First-principles data

crystal & symmetry & case & method & result & expt. \\
\hline
tetragonal LaVO4 & I41/amd & - & HSE06 & theoretical smallest direct gap 4.60 eV; theoretical band gap including spin-orbit coupling 4.58 eV & LaVO4 (monoclinic monazite, P21/c): band gap = 3.5 eV (powder) \\
Na$_{5}$AuAs$_{2}$ & P6$_{3}$/mmc & - & HSE06 with spin-orbit coupling & E$_{inv}$ (HSE06, negative for inverted bands) 0.99 eV; bandgap calculated using HSE06 with SOC 0.70 eV; topological energy gap from the HSE06 hybrid functional 0.00 eV & - \\
(210) Zn$_{2}$SiO$_{4}$-III surface & Pnma & - & r2SCAN+rVV10 & surface energy σ 0.97 J/m² & - \\
BeZnGe$_{2}$As$_{4}$ & I-42m & temperature: 750 & Boltzmann equation in r2SCAN+rVV10 & mean phonon Γ/ω at 750 K (r2SCAN BTE) 1.75 %; fraction of the phonon thermal conductivity carried by interband tunneling at 750 K (r2SCAN BTE) 1.41 % & - \\